First-principles data

DFT-PBE gives trigonal Ge₂Y₂Te₅ (P3̄m1) ((0001) in-plane biaxial strain of +3%) a calculated band gap of 0.6 eV.
rSCAN gives tetragonal ordered Zn₀.₅Hg₀.₅Te (P4̄m2) ((001) in-plane biaxial strain of +1%) a calculated band gap of 0.5 eV.
SCAN gives TiSiC2 (P3m1) (on the lattice of TaSiC2) a calculated band gap of 0.0 eV.
mBJ gives hexagonal AlN (P6̄m2) a calculated band gap of 1.4 eV. Experimentally, AlN (2H, P63mc) has a band gap of 6.2 eV (300 K).
GW (G0W0@PBE) predicts that InScO3 (P63/mmc) (on the lattice of InGaO3) has a calculated band gap of 4.4 eV.
DFT-PBEsol gives monoclinic Pd₂Ni₂SiGe₃ (Pm) ((001) in-plane biaxial strain of +3.6%) a calculated band gap of 0.0 eV.
LAK predicts that TaSiC2 (P3m1) (+4.5% biaxial strain in the (0001) plane) has a calculated band gap of 0.0 eV.
hybrid DFT (HSE06) predicts that orthorhombic ordered Ge₀.₂₅Si₀.₇₅O₂ (Immm) (strained +4.5% in shear between [010] and [001]) has a calculated band gap of 5.5 eV.
GW (G0W0@PBE) predicts that tetragonal SrLaAlO₄ (I4mm) has a calculated band gap of 5.1 eV.
DFT (r2SCAN) predicts that tetragonal Ba₂ZrPbO₆ (P4/mmm) has a calculated band gap of 1.5 eV.
HSE06@PBE gives Li2TaNbO6 (R-3) a calculated band gap of 4.8 eV.
DFT-PBE gives Ge3Si3N8 (Cc) (+1% biaxial strain in the (010) plane) a calculated band gap of 3.0 eV.
HSE06@PBE gives Mo4SSe7 (P3m1) (+1% biaxial strain in the (0001) plane) a calculated band gap of 1.0 eV.
DFT (LDA) gives trigonal MgCdHgSe₃ (P3m1) ((112̄0) in-plane biaxial strain of -0.8%) (remark: doubtful: the gap is so narrow that the bands may be crossed or inverted) a calculated band gap of 0.1 eV.
DFT (r2SCAN) predicts that rhombohedral NaBiSe₂ (R3̄m) has a calculated band gap of 1.4 eV.
DFT-PBEsol gives orthorhombic Mn₃FePd₃Ni (Imm2) (ε_[100] = +1.5%, uniaxial) (remark: not the ground state) a calculated band gap of 0.0 eV.
hybrid DFT (HSE06) predicts that orthorhombic CaHf₂O₅ (Cmcm) has a calculated band gap of 6.5 eV.
HSE06@PBE predicts that alpha-quartz SiO2 (P3221) (-1% biaxial strain in the (0001) plane) has a calculated band gap of 7.9 eV. As measured, unstrained SiO2 (quartz, P3121) has a band gap of 9.0 eV (approximate).
DFT-PBEsol predicts that tetragonal MoFeCuIn (P4mm) has a calculated band gap of 0.0 eV.
hybrid DFT (HSE06) predicts that a two-dimensional crystal of GeBi₂STe₃ has a calculated band gap of 0.5 eV.
DFT-PBEsol gives Pb2LaNbO6 (Fm-3m) (on the lattice of Ba2LaNbO6) a calculated band gap of 1.6 eV.
PBE+U gives trigonal Na₂GaAlO₄ (P3̄m1) a calculated band gap of 1.4 eV.
HSE06@PBE predicts that trigonal SnO₂ (P3₂21) has a calculated band gap of 3.4 eV. In experiments on SnO2 (phase not stated), the band gap is 3.6 eV (bulk, approximate).
DFT-PBE predicts that orthorhombic CdMnTe₂ (Pmn2₁) (remark: not the ground state) has a calculated band gap of 0.4 eV. Experiment gives CdMnTe2 (alloy, F-43m) a band gap of 2.2 eV (293 K, optical absorption edge).
HSE03 gives tetragonal HfZrTiSiO₈ (I4̄m2) a calculated band gap of 5.1 eV.
DFT-PBEsol predicts that a sheet of HfTaSSe3 has a calculated band gap of 0.0 eV.
PBE0 predicts that tetragonal Sr₃HfTiO₇ (I4mm) ((001) in-plane biaxial strain of +2.4%) has a calculated band gap of 4.0 eV.
LAK gives cubic ordered Al₀.₂₅Ga₀.₇₅N (P4̄3m) (lattice parameters set to Sc₃AlN₄ values) a calculated band gap of 1.7 eV. When Al0.25Ga0.75N (alloy) is measured, the optical gap is 4.2 eV (film, nanostructure, 10 K, approximate absorption edge, waveguide layer in GaN quantum dot heterostructure, photoluminescence excitation).
DFT (r2SCAN) gives MnSnO3 (R-3) (on the lattice of MnGeO3) (remark: doubtful) a calculated band gap of 1.0 eV.
hybrid DFT (HSE06) predicts that B2NAs (P-6m2) (on the lattice of B2NP) (remark: doubtful: the step to a band edge, which was taken from another method's bands, may not hold here) has a calculated band gap of 0.4 eV.
GW (G0W0@PBE) predicts that hexagonal ordered Mo₀.₅W₀.₅S₂ (P6̄m2) ((0001) in-plane biaxial strain of -1%) has a calculated band gap of 1.3 eV. When unstrained Mo0.5W0.5S2 (alloy, P63/mmc) is measured, the band gap is 1.4 eV (photoluminescence at ambient conditions).
HSE06@PBE gives orthorhombic InGa₂AlSb₄ (Pmm2) a calculated band gap of 0.8 eV.